Zr2Pd2InSb in I-42d, Co incorporated on the Pd sublattice, 1 out of 8 by PBEsol → substitution energy 0.85 eV
Sc2MnCo2Al in C2/m by PBEsol → volume 14.2 Å³ per atom
Zr4CoRu3Si4 in P-1 by BEEF-vdW (remark: doubtful: it includes the strain energy of another functional's geometry) → energy of formation -0.84 eV per atom
SrRuO3 in I4/mcm by BLYP → density of states within about 0.4 eV of the Fermi level 0.539 states/eV per atom, spin polarisation near the Fermi level -18.04 %, largest spin moment on one atom 1.135 μB [expt.: SrRuO3 (Pnma): ordered moment 1.4 μB (for Ru, neutron powder diffraction)]
PtPS in P213, (001) face, film 8.7 angstroms in thickness by PBEsol → density of states within about 0.2 eV of the Fermi level 0.335 states/eV per atom
Cu2SiS3 in Cmc21, Sb incorporated on the Cu sublattice, 1 out of 12 by r2SCAN → substitution energy 3.11 eV
Zr5Sb3Se in P63/mcm by r2SCAN → lattice constant a 8.550 Å, lattice constant c 6.125 Å
Sc4RhAu2Ag in R-3m by r²SCAN+SOC → density of states within about 0.2 eV of the Fermi level 0.646 states/eV per atom
PdZn3 in I4/mmm, (100) surface, 9.2 Å film by r2SCAN → surface energy 1.43 J/m²
ordered Cs0.4Li0.6At in C2/m by B1WC → computed widest gap near the Fermi level 3.762 eV, computed gap between filled and empty levels 3.762 eV
Sn4OF6 in P212121 by PBEsol → energy of formation -2.08 eV per atom
ordered In0.5Ga0.5Se0.5Te0.5, nanosheet by r2SCAN (remark: doubtful) → ionization potential 5.24 eV